DFT results

crystal & space group & observed & functional & cell volume per atom [Å3/atom] \\
\hline
TlO$_3$Cl & R3m, No. 160 & - & GGA-PBEsol & 16.8 \\
YbPd$_4$Pt & Cmmm, No. 65 & - & GGA-PBEsol & 17.2 \\
H$_4$NBr phase III & - & volume 11.70 Å³/atom (diffraction) & r2SCAN+D3(BJ) & 10.7 \\
Zn$_2$WMoN$_4$ & P$\bar{6}$m2, No. 187 & - & GGA-PBEsol & 9.7 \\
FePd4 & I4/m & - & HSE06 hybrid DFT & 14.7 \\
Cu$_4$In$_2$SnBi & Pmm2, No. 25 & - & MACE-MPA-0 (machine-learned potential) & 19.9 \\
WMo4Ge10 & Fmmm & - & GGA-PBEsol & 14.8 \\
Ba$_7$Sr$_4$Ca & P$\bar{3}$m1, No. 164 & - & PET-MAD-S 1.6 (machine-learned potential) & 58.7 \\
RhNi3Ag2 & P1 & - & GGA-PBEsol & 13.1 \\
Co$_2$Te$_2$ClBr & Pmm2, No. 25 & - & rVV10 & 23.0 \\
Hg$_3$S$_2$Te & Cc, No. 9 & - & GGA-PBEsol & 28.3 \\
Lu2C3N6 & R32 & volume 15.16 Å³/atom (293 K, diffraction) & HSE06 hybrid DFT & 15.4 \\
V$_3$Ga$_2$ & P4/mbm, No. 127 & - & PET-OMat-S (machine-learned potential) & 14.4 \\
MgPdGa & P$\bar{6}$2m, No. 189 & - & GGA-PBEsol & 16.0 \\
LaY$_3$In$_2$ & Pmc2$_1$, No. 26 & - & GGA-PBEsol & 28.1 \\
VWMoPd & I4mm, No. 107 & - & PET-MAD-S 1.6 (machine-learned potential) & 15.1 \\